LuSc$_{2}$Te$_{2}$Br$_{5}$ in P-1, No. 2; r2SCAN+D4; formation energy -1.80 eV atom⁻¹
lanthanum antimonide in P4/mmm, No. 123; r2SCAN+rVV10; formation energy -1.23 eV atom⁻¹; vs measured: LaSb (Fm-3m): formation enthalpy -261.1 kJ/mol (300 K, direct-reaction isoperibol calorimetry)
Sc$_{6}$RuPtGa in Immm, No. 71; DFT (r2SCAN); formation energy -0.65 eV atom⁻¹
Li$_{2}$CuAlP$_{2}$ in P-4m2, No. 115; r2SCAN+rVV10; formation energy -0.62 eV atom⁻¹